DFT results

[HSE06@PBE] alpha-trisilicon tetranitride, uniaxially strained by -0.5% along [0001]: calculated band-gap energy = 6.07 eV [measured: unstrained Si3N4 (P31c): optical gap = 5.6 eV (powder, diffuse reflectance edge)]
[PBE] Ni₂AlSb (space group P4mm, No. 99), biaxial ε∥ = -3%, (100) plane: calculated band-gap energy = 0.00 eV
[r²SCAN] Sc₃InN₄ (space group R-3m, No. 166), uniaxially strained by +0.75% along [1-100]: calculated band-gap energy = 1.06 eV
[PBEsol] wurtzite AlAs (space group P63mc): calculated band-gap energy = 1.61 eV [measured: AlAs (F-43m): band gap = 2.16 eV (approximate)]